DFT results

InRuIrSn [Imm2, orthorhombic] / r2SCAN+SOC / average volume per atom: 16.6 Å^3/atom
YZrZn$_{2}$ [P4/mmm, tetragonal] / GGA-PBEsol / average volume per atom: 19.7 Å^3/atom
Pd2Cd3 [P-3m1] / GGA-PBEsol / average volume per atom: 19.1 Å^3/atom
CaZnMo$_{2}$O$_{8}$ [I$\bar{4}$, tetragonal] / GGA-PBEsol / average volume per atom: 11.7 Å^3/atom
1T-palladium diselenide / LDA / average volume per atom: 18.7 Å^3/atom [observed: PdSe2 (Pbca): volume = 21.20 Å³/atom (diffraction)]
BeHg$_{2}$Zn$_{2}$Te$_{5}$ [R3m, rhombohedral] / HISS / average volume per atom: 29.7 Å^3/atom
Sr$_{2}$CdP$_{2}$ [Cmc2$_{1}$, orthorhombic] / HSE / average volume per atom: 27.1 Å^3/atom
As4Te5 [P21/m] / rVV10 / average volume per atom: 33.6 Å^3/atom
Ta2O5 [Pmmn], -2% uniaxial strain along [001] / PET-MAD-S 1.6 (machine-learned potential) / average volume per atom: 13.6 Å^3/atom [observed: unstrained Ta2O5 (Pmmm): volume = 12.73 Å³/atom (diffraction)]
LuSi$_{2}$TaO$_{8}$ [I$\bar{4}$m2, tetragonal] / GGA-PBEsol / average volume per atom: 10.8 Å^3/atom
Zr$_{4}$GaN$_{2}$S [P$\bar{6}$m2, hexagonal] / GGA-PBEsol / average volume per atom: 15.1 Å^3/atom
NiPd$_{3}$In$_{2}$ [P$\bar{3}$m1, trigonal] / HSE / average volume per atom: 15.9 Å^3/atom